Computed values

We ran GGA-PBEsol on Mn2AuAl (space group Pmmm) (biaxial ε∥ = +1.5%, (001) plane) and found that its lattice parameter along the a axis is 2.844 Å, its b-axis length is 3.759 Å, its lattice parameter c is 5.367 Å, its mass density is 9.662 g/cm³, its mean distance to the closest neighbouring atom is 2.632 Å and its distance from gold to the closest atom in its first coordination shell is 2.684 Å.

We ran r2SCAN meta-GGA on NbWAl6 (space group P4/mmm) (at a pressure of 4 GPa) and found that its lattice parameter along the a axis is 3.787 Å, its lattice parameter c is 8.323 Å, its mass density is 6.102 g/cm³, its mean distance to the closest neighbouring atom is 2.678 Å, its distance from aluminum to the closest atom in its first coordination shell is 2.678 Å and its maximum first-shell Al–neighbour separation r_max is 2.838 Å.

When WMoMnB2 (space group Cmmm) (biaxial ε∥ = -1.5%, (001) plane) is calculated with GGA-PBEsol, the lattice parameter along the a axis is 7.992 Å, the b-axis length is 8.007 Å, the lattice parameter c is 3.189 Å, the mass density is 11.60 g/cm³, the mean distance to the closest neighbouring atom is 2.111 Å and the distance from molybdenum to the closest atom in its first coordination shell is 2.299 Å.

We ran GGA-PBE on NiFe (space group C2/m) (-1.5% biaxial strain in the (100) plane) and found that its lattice parameter along the a axis is 8.401 Å, its b-axis length is 2.485 Å, its lattice parameter c is 4.323 Å, its mass density is 8.552 g/cm³, its mean distance to the closest neighbouring atom is 2.465 Å and its distance from iron to the closest atom in its first coordination shell is 2.465 Å. In the lab, unstrained NiFe (tetrataenite, P4/mmm) shows a density of 8.28 g/cm³.

When Pt3S2Se4 (space group P3m1) (biaxial ε∥ = +1%, (0001) plane) is calculated with PBE+D3(BJ), the lattice parameter along the a axis is 3.746 Å, the lattice parameter c is 14.05 Å, the mass density is 9.386 g/cm³, the mean distance to the closest neighbouring atom is 2.485 Å, the distance from selenium to the closest atom in its first coordination shell is 2.509 Å and the maximum first-shell Se–neighbour separation r_max is 2.520 Å.

When Cu2GaAlS4 (space group I-4) is calculated with GGA-PBE, the lattice parameter along the a axis is 5.356 Å, the lattice parameter c is 10.59 Å, the mass density is 3.849 g/cm³ and the mean distance to the closest neighbouring atom is 2.297 Å.

We ran GGA-PBEsol on CaZrPd2Pb (space group Cmmm) and found that its lattice parameter along the a axis is 10.56 Å, its b-axis length is 11.07 Å, its lattice parameter c is 3.529 Å, its mass density is 8.882 g/cm³, its mean distance to the closest neighbouring atom is 2.799 Å and its distance from lead to the closest atom in its first coordination shell is 3.005 Å.

When Re3B (space group Cmcm) is calculated with r2SCAN meta-GGA, the lattice parameter along the a axis is 2.901 Å, the b-axis length is 9.351 Å, the lattice parameter c is 7.282 Å, the mass density is 19.15 g/cm³, the mean distance to the closest neighbouring atom is 2.230 Å and the distance from rhenium to the closest atom in its first coordination shell is 2.215 Å. When it is measured, a = 2.89, b = 9.313, c = 7.258 Å (diffraction, on the paper's own axes) and the density is 19.36 g/cm³ (orthorhombic, theoretical density).

We ran GGA-PBE on Mg2SiO4 (space group Fd-3m) and found that its lattice parameter along the a axis is 8.149 Å, its mass density is 3.454 g/cm³, its mean distance to the closest neighbouring atom is 1.797 Å, its distance from silicon to the closest atom in its first coordination shell is 1.681 Å and its maximum first-shell Si–neighbour separation r_max is 1.681 Å. Experimentally, Mg2SiO4 (Fd-3m) has a = 8.065 Å (γ, spinel type (ringwoodite), single crystal) and a density of 3.58 g/cm³ (spinel).

We ran GGA-PBEsol on μ-Nb6Co7 (space group R-3m) (biaxial ε∥ = +2%, (0001) plane) and found that its lattice parameter along the a axis is 4.904 Å, its lattice parameter c is 25.31 Å, its mass density is 9.166 g/cm³, its mean distance to the closest neighbouring atom is 2.492 Å, its distance from niobium to the closest atom in its first coordination shell is 2.578 Å and its maximum first-shell Nb–neighbour separation r_max is 3.120 Å.

When YCd2 (space group P6/mmm) (biaxial ε∥ = +4.5%, (11-20) plane) is calculated with GGA-PBE, the lattice parameter along the a axis is 5.067 Å, the lattice parameter c is 3.656 Å, the mass density is 6.649 g/cm³, the mean distance to the closest neighbouring atom is 3.016 Å, the distance from yttrium to the closest atom in its first coordination shell is 3.356 Å and the maximum first-shell Y–neighbour separation r_max is 3.656 Å.

When V6Mn2Co4C (space group Fd-3m) is calculated with GGA-PBE, the lattice parameter along the a axis is 10.64 Å.

When Ni3Ag2CuSn2 (space group Pm) (biaxial ε∥ = +1%, (010) plane) is calculated with GGA-PBEsol, the lattice parameter along the a axis is 5.381 Å, the b-axis length is 4.250 Å, the lattice parameter c is 5.454 Å, the mass density is 9.836 g/cm³, the mean distance to the closest neighbouring atom is 2.574 Å and the distance from copper to the closest atom in its first coordination shell is 2.587 Å.

We ran r2SCAN meta-GGA on HZO (space group R-3m) and found that its lattice parameter along the a axis is 3.580 Å, its lattice parameter c is 35.08 Å, its mass density is 8.541 g/cm³ and its mean distance to the closest neighbouring atom is 2.181 Å.

When Mg5ZnO6 (space group Cmmm) (biaxial ε∥ = +1%, (001) plane) is calculated with GGA-PBEsol, the lattice parameter along the a axis is 4.264 Å, the b-axis length is 12.79 Å, the lattice parameter c is 4.192 Å, the mass density is 4.109 g/cm³, the mean distance to the closest neighbouring atom is 2.096 Å and the distance from zinc to the closest atom in its first coordination shell is 2.096 Å.

When FeCoNi2 (space group F-43m) is calculated with GGA-PBE, the lattice parameter along the a axis is 5.642 Å, the mass density is 8.586 g/cm³ and the mean distance to the closest neighbouring atom is 2.443 Å.